Simulation summary

Crystal; Space group; Case; expt.; Method; Lattice constant a [Å]; Lattice constant b [Å]; Lattice constant c [Å]; Density [g/cm³]; Mean distance to the nearest neighbour [Å]; Shortest distance from Se to its first shell of neighbours [Å]
Nb2Se3; P21/m; -1.2% uniaxial strain along [100]; "Nb2Se3 (P21/m): a = 6.503, b = 3.434, c = 9.215 Å (diffraction, on the paper's own axes); unstrained Nb2Se3 (Mo2S3 type, P21/m): density 7.012 g/cm³ (X-ray density, X-ray diffraction)"; PBE; 6.562; 3.447; 9.319; 6.859; 2.586; 2.523